1. CdAlSiN3 (space group P21), -1.5% biaxial strain in the (100) plane: PBEsol V/N 11.1 Å³/atom
2. Y₂S₂Se (space group Immm): r2SCAN V/N 27.7 Å³/atom
3. MgZn₃Zr₄Rh₄ intermetallic (space group I4mm), -0.8% uniaxial strain along [001]: PET-OMat-S (machine-learned potential) V/N 17.0 Å³/atom
4. L10 IrMn: PBEsol V/N 12.6 Å³/atom; vs experiment: volume = 13.53 Å³/atom (diffraction)
5. Ag2CuGeTe4 (space group I-42m): PET-OMat-S (machine-learned potential) V/N 30.1 Å³/atom
6. CdSbI (space group P2₁/m): rVV10 V/N 39.3 Å³/atom
7. In₂AsN (space group P4/mmm): LAK V/N 18.9 Å³/atom
8. delafossite cuprous aluminate (space group R-3m), -2% uniaxial strain along [0001]: r2SCAN V/N 9.8 Å³/atom; vs experiment: unstrained CuAlO2 (R-3m): volume = 10.04 Å³/atom (diffraction)
9. Ca₂SrHf₂O₇ (calcium strontium hafnium oxide) (space group I4/mmm): HSE06 V/N 14.1 Å³/atom
10. beta-germanium nitride: PET-OMat-S (machine-learned potential) V/N 12.7 Å³/atom
11. Ni₂Ag₅ intermetallic (space group C2/m): HSE06 V/N 15.6 Å³/atom
12. monoclinic NiP2 (space group C2/c): PBEsol V/N 14.2 Å³/atom; vs experiment: volume = 14.59 Å³/atom (diffraction)
13. HfWS2Te2 (space group P-6m2): r2SCAN+rVV10 V/N 23.8 Å³/atom
14. Mo6SiAs (space group Pm-3): BLYP V/N 15.7 Å³/atom
15. In₅Ga₂P₇ (indium gallium phosphide) (space group R3m): r2SCAN V/N 24.2 Å³/atom
16. Ca₂Tl₃Al intermetallic (space group Cm): r2SCAN+SOC V/N 26.7 Å³/atom